Computed values

At the PBEsol level, hexagonal C3Nb2Ta (P-6m2, no. 187) (under biaxial strain of +2.4% in the (0001) plane) shows a length of lattice vector a of 3.774 Å, a c-axis length of 13.09 Å, a crystallographic density D_x of 8.289 g/cm³, a mean nearest-neighbour (NN) spacing of 2.178 Å, a shortest bond length from Nb to its first coordination sphere of 2.179 Å and a maximum distance from Nb to its first-shell neighbors of 2.188 Å.
According to PBE, triclinic AlCu (P-1, no. 2) (+2% [001] uniaxial strain) has an average DOS within approximately ±0.2 eV of the Fermi level of 0.228 states/eV per atom, a total energy per atom referenced to zero strain of 3.021 meV/atom and an axial stress under uniaxial loading (tensile positive) of 3.355 GPa.
According to PBE, orthorhombic NbSi2Ti (Cmmm, no. 65) (under biaxial strain of +2.4% in the (001) plane) has a cell volume per atom of 16 Å^3/atom.
At the LDA level, CrSb (P63/mmc) (at 7.5 GPa) shows a cell volume per atom of 17 Å^3/atom. In the lab, CrSb (P63/mmc) at ambient pressure shows a volume of 19.88 Å³/atom (diffraction).
According to PBE+D3(BJ), orthorhombic Br5ClIr2 (Amm2, no. 38) (remark: doubtful) has a m_e* of 1.33 m_e.
According to PBE, monoclinic Al5In (P2/m, no. 10) (+1.2% [001] uniaxial strain) (remark: doubtful) has an average DOS within approximately ±0.2 eV of the Fermi level of 0.367 states/eV per atom and a total energy per atom referenced to zero strain of 1.030 meV/atom.
At the r²SCAN level, cubic Ag2GeIn (Fm-3m, no. 225) shows a calculated energy band gap of 0.0 eV.
According to PBEsol, GaSb (under biaxial strain of -0.75% in the (110) plane) has a frequency of the lowest Γ-point optical mode (negative values denote imaginary frequencies) of 214.6 cm^-1.
At the PW91 level, orthorhombic CaCu3Zn2 (Cmmm, no. 65) (+3% [100] uniaxial strain) (remark: doubtful: the k-mesh, or the interpolation on it, may be too coarse) shows an average DOS within approximately ±0.2 eV of the Fermi level of 0.436 states/eV per atom.
At the MACE-MPA-0 (machine-learned potential) level, tetragonal Cu3Mg2O5 (I-4m2, no. 119) (remark: without LO-TO splitting) shows an ω_max(Γ) of 507 cm^-1.
At the LDA level, orthorhombic In2O3 (Pbcn, no. 60) shows a calculated energy band gap of 0.9 eV. When In2O3 (Ia-3) is measured, the optical gap is 3.7 eV (roughly, the onset of strong absorption, above a weak onset, at an unstated temperature).
At the MACE-MPA-0 (machine-learned potential) level, monoclinic Ag3GeSnZn3 (Pm, no. 6) shows a B_0 of 56 GPa.
According to LDA, monoclinic Ge7Si (C2/m, no. 12) (under biaxial strain of -0.5% in the (001) plane) has a total energy per atom referenced to zero strain of 0.608 meV/atom and a ⟨σ_∥⟩ (tension positive) of -0.914 GPa.
At the PBEsol level, tetragonal AlRu2Ti (P4/mmm, no. 123) (+1% [001] uniaxial strain) shows a length of lattice vector a of 3.011 Å, a c-axis length of 6.057 Å, a crystallographic density D_x of 8.374 g/cm³, a mean nearest-neighbour (NN) spacing of 2.609 Å, a shortest bond length from Ti to its first coordination sphere of 2.620 Å and a maximum distance from Ti to its first-shell neighbors of 2.620 Å.
At the MACE-MPA-0+D3(BJ) (machine-learned potential) level, BaCaSn2O6 (P4/mmm) shows a B_0 of 149 GPa.
According to r²SCAN, trigonal CHfNTa (P3m1, no. 156) (lattice fixed to that of HfWCN) has an average DOS within approximately ±0.2 eV of the Fermi level of 0.596 states/eV per atom and a mean carrier speed at the Fermi energy of 3.401 10⁵ m/s.
According to PBE+D3, cubic LuS (F-43m, no. 216) has a cell volume per atom of 26 Å^3/atom. Measurements on LuS (Fm-3m) find a volume of 18.82 Å³/atom (diffraction).
At the PBEsol level, NZP-type CaO24P6Ti4 (+1.5% [0001] uniaxial strain) shows an average lateral strain of -0.711 %.
At the PBEsol level, orthorhombic AgPt2Zn (Pmmm, no. 47) (under biaxial strain of +1% in the (100) plane) shows a cell volume per atom of 15 Å^3/atom.
At the PBE level, trigonal Hg2SSe (P3m1, no. 156) (-3% biaxial strain parallel to (0001), zero out-of-plane strain) shows a frequency of the lowest Γ-point optical mode (negative values denote imaginary frequencies) of 16.25 cm^-1.
At the PBEsol level, cubic Co2NiSe4 (Fd-3m, no. 227) shows a length of lattice vector a of 9.720 Å, a crystallographic density D_x of 7.124 g/cm³, a mean nearest-neighbour (NN) spacing of 2.282 Å, a shortest bond length from Ni to its first coordination sphere of 2.256 Å and a maximum distance from Ni to its first-shell neighbors of 2.256 Å.
According to PBEsol, monoclinic Ge6SSe2Te3 (C2/m, no. 12) has a cell volume per atom of 23 Å^3/atom.
According to SevenNet-l3i5 (machine-learned potential), orthorhombic AsBiO4 (Cmmm, no. 65) has a cell volume per atom of 13 Å^3/atom. In experiments on AsBiO4 (P21/c), the volume is 13.35 Å³/atom (diffraction).
At the r²SCAN level, zinc-blende CdS (F-43m, no. 216) shows a total energy with respect to the P63mc structure of 1.16 meV/atom.
According to LDA+U, monoclinic AsBr2CuI2 (P2/m, no. 10) (P = 1.5 GPa) (remark: doubtful: the gap is so narrow that the bands may be inverted) has a m_e* of 0.37 m_e.
According to GW (G0W0@PBE), CuAu-I AlAs2Ga (-0.5% [100] uniaxial strain) has a calculated direct band gap of 1.936 eV.
According to r²SCAN, orthorhombic Si8VW3 (Immm, no. 71) (remark: doubtful: the average over energy may be far from the value at the Fermi level itself, and can even change the other way) has an average DOS within approximately ±0.4 eV of the Fermi level of 0.233 states/eV per atom.
According to rSCAN, KLiNb2O6 (C2) (+2.4% biaxial strain in the (001) plane) has a calculated direct band gap of 3.677 eV.
At the PBE level, orthorhombic Dy2FeRh2Sn5 (Cmc21, no. 36) shows a length of lattice vector a of 4.391 Å, a b of 26.48 Å and a c-axis length of 7.300 Å.
According to optB86b-vdW, orthorhombic BrNV (Cmmm, no. 65) (P = 6 GPa) has an average DOS within approximately ±0.2 eV of the Fermi level of 0.447 states/eV per atom, a near-E_F spin polarization of 52.54 % and a maximum local spin moment of 0.858 μB.
At the vdW-DF-C09 level, rhombohedral GaInO3 (R3m, no. 160) shows a calculated energy band gap of 0.0 eV. In experiments on GaInO3 (β-Ga2O3 type, C2/m), the band gap is 3.3 eV (approximate).
According to r2SCAN+rVV10, tetragonal O2SnZn (P4mm, no. 99) (P = 2 GPa) has a calculated direct band gap of 1.980 eV.